First-principles data

crystal & space group & system & functional & remark & result & lab value \\
\hline
ordered In0.125Ga0.875P & R3m & antimony dopant on a phosphorus site (site 8 of 8), 1 of 24 replaced & GW (G0W0 from r2SCAN) & - & calculated widest gap near the Fermi level 1.972 eV; calculated gap between filled and empty levels 1.972 eV & - \\
KBO2 & R-3c & - & GGA-PBEsol & - & calculated widest gap near the Fermi level 4.194 eV; calculated gap between filled and empty levels 4.194 eV & - \\
BaSrAgSb & F-43m & - & HSE & - & calculated widest gap near the Fermi level 0.511 eV; calculated gap between filled and empty levels 0.511 eV & - \\
In3TiGa5Sb9 & P1 & closely spaced dopants & PBE0 & - & calculated widest gap near the Fermi level 1.501 eV; calculated gap between filled and empty levels 1.501 eV; net spin moment of the cell 2 μB; largest spin moment on one atom 0.988 μB & - \\
KGa3 & F222 & - & HSE & - & calculated widest gap near the Fermi level 0.555 eV; calculated gap between filled and empty levels 0.555 eV & - \\
wurtzite BP & P63mc & - & HSE & - & calculated widest gap near the Fermi level 1.721 eV; calculated gap between filled and empty levels 1.721 eV & BP (adamantine, F-43m): band gap = 2.0 eV (300 K) \\
MgZn6O7 & R3m & neutral vacancy on the zinc sublattice (site 3 of 6), 42-atom simulation cell & HSE & - & calculated widest gap near the Fermi level 1.629 eV; calculated gap between filled and empty levels 0.017 eV; net spin moment of the cell 2 μB; largest spin moment on one atom 0.581 μB & - \\
Y3ScO6 & R-3 & lanthanum dopant on an yttrium site, 1 of 12 replaced & B3LYP & - & calculated widest gap near the Fermi level 6.397 eV; calculated gap between filled and empty levels 6.397 eV & - \\
ordered YSc1.5In0.5N3 & Pm & - & optB88-vdW & - & calculated widest gap near the Fermi level 0.485 eV; calculated gap between filled and empty levels 0.485 eV & - \\
Sc3InN4 & Pmmn & Ti substituting for Sc (site 2 of 3), 1 in 12 & GGA-PBEsol & - & calculated widest gap near the Fermi level 0.409 eV; calculated gap between filled and empty levels 0.000 eV & - \\
monoclinic ZrO2 & P21/c & lutetium dopant on a zirconium site, doped with 25% lutetium & B1WC & - & calculated widest gap near the Fermi level 3.872 eV; calculated gap between filled and empty levels 0.000 eV; net spin moment of the cell 1 μB; largest spin moment on one atom 0.321 μB & undoped ZrO2 (P21/c): band gap = 5.5 eV \\
Rb3NaRu2O8 & P-3m1 & N substituting for O (2-fold site), 1 in 24 & HSE & doubtful & calculated widest gap near the Fermi level 1.626 eV & - \\
PbSn3S4 & Pm & chlorine dopant on a sulfur site (site 3 of 4), 1 of 16 replaced & HSE & - & calculated widest gap near the Fermi level 0.788 eV; calculated gap between filled and empty levels 0.000 eV & - \\
AlOCl & - & two-dimensional (2D) nanosheet & DFT-LDA & - & calculated widest gap near the Fermi level 4.171 eV; calculated gap between filled and empty levels 4.171 eV & - \\
Ca2SnO4 & Pbam & Mg substituting for Ca, 1 in 8 & DD-RSH-CAM & - & calculated widest gap near the Fermi level 5.944 eV; calculated gap between filled and empty levels 5.944 eV & undoped Ca2SnO4 (Pbam): band gap = 5.05 eV \\
RbMgAuTe2 & C2/m & neutral vacancy on the magnesium sublattice, 30-atom simulation cell & GGA-PBEsol & doubtful & calculated widest gap near the Fermi level 0.978 eV & - \\
chalcopyrite CdGeAs2 & - & copper dopant on a germanium site, 1 of 8 replaced & HSE & - & calculated widest gap near the Fermi level 0.323 eV; calculated gap between filled and empty levels 0.000 eV & undoped CdGeAs2 (I-42d): band gap = 0.54 eV (298 K) \\
β-Al2TiO5 & - & selenium dopant on an oxygen site (next to 2 Al and 1 Ti), 1 of 30 replaced & r2SCAN+rVV10 & doubtful: the cell isn't fully relaxed & calculated widest gap near the Fermi level 2.398 eV; calculated gap between filled and empty levels 2.398 eV & - \\
YPb2SbO6 & C2/m & zirconium dopant on an yttrium site, 1 of 4 replaced & HSE & - & calculated widest gap near the Fermi level 3.359 eV; calculated gap between filled and empty levels 0.000 eV & - \\
Zn4SSe3 & Cm & - & evGW0@r2SCAN & - & calculated widest gap near the Fermi level 2.716 eV; calculated gap between filled and empty levels 2.716 eV & - \\
Pb2CdSe3 & P-3m1 & - & DSH & - & calculated widest gap near the Fermi level 0.873 eV; calculated gap between filled and empty levels 0.873 eV & - \\
GeBi2Te4 & R-3m & molybdenum dopant on a bismuth site, 1 of 8 replaced & DFT-LDA & - & calculated widest gap near the Fermi level 0.232 eV; calculated gap between filled and empty levels 0.232 eV & undoped GeBi2Te4 (R-3m): band gap = 0.2 eV \\
ordered AgGaS1.5Te0.5 & C2 & - & HSE & - & calculated widest gap near the Fermi level 1.931 eV; calculated gap between filled and empty levels 1.931 eV & - \\
ScZn3GaO6 & R3m & neutral Zn vacancy (site 3 of 3), 33-atom cell & HSE & - & calculated widest gap near the Fermi level 2.256 eV; calculated gap between filled and empty levels 0.429 eV; net spin moment of the cell 2 μB; largest spin moment on one atom 0.672 μB & - \\